DFT results

| Formula | Symmetry | System | Functional | Remark | Result | lab value |
|---|---|---|---|---|---|---|
| tantalum tungsten rhenium sulfide (TaW₂ReS₈) | Cm, #8 | - | r2SCAN+D3(BJ) | - | a-axis length 24.66 Å; cell length b 3.236 Å; length of lattice vector c 5.550 Å; crystallographic density D$_{x}$ 7.627 g/cc; average nearest-neighbor distance 2.403 Å; cell angle beta (conventional cell) 103.0 deg | - |
| Co$_{3}$Ga | No. 63 | - | PBEsol | doubtful | a-axis length 6.468 Å | - |
| B$_{2}$Bi$_{5}$Ga$_{2}$In | No. 160 | - | r2SCAN | - | a-axis length 4.280 Å; length of lattice vector c 54.23 Å; crystallographic density D$_{x}$ 7.648 g/cc; average nearest-neighbor distance 2.554 Å; shortest In–neighbor distance in the first coordination shell 2.845 Å; longest In bond length in the first coordination shell 2.919 Å | - |
| C$_{14}$H$_{18}$Br$_{2}$N$_{2}$Pd | No. 2 | 2 GPa | r2SCAN+D3(BJ) | - | a-axis length 6.961 Å; cell length b 7.599 Å; length of lattice vector c 7.793 Å; crystallographic density D$_{x}$ 2.407 g/cc; average nearest-neighbor distance 1.228 Å; shortest C–neighbor distance in the first coordination shell 1.080 Å | C14H18Br2N2Pd (P-1): a = 7.746, b = 7.879, c = 7.913 Å (single crystal, 100 K, single-crystal X-ray diffraction, on the paper's own axes) |